DFT results

Compound  Symmetry  Functional  Result  lab value
rock-salt MgSe  Fm-3m  PBEsol  Hill-averaged Poisson ratio 0.223; longitudinal sound velocity v_l (polycrystalline) 5.425 km/s; polycrystalline transverse sound velocity 3.240 km/s; θ_D from the mean sound velocity 391.9 K  -
zinc-blende AlAs  F4̄3m  PBEsol  Hill-averaged Poisson ratio 0.267; Vickers hardness predicted by an empirical model 6.003 GPa; longitudinal sound velocity v_l (polycrystalline) 5.809 km/s; polycrystalline transverse sound velocity 3.275 km/s; θ_D from the mean sound velocity 382.4 K  Poisson's ratio = 0.3 (zincblende), Knoop hardness = 5 GPa, longitudinal speed of sound = 5.7 km/s (approximate, derived from GaAs/AlAs superlattice line frequencies with elastic model, along growth axis, Raman folded acoustic phonons), Debye temperature = 416 K (single crystal)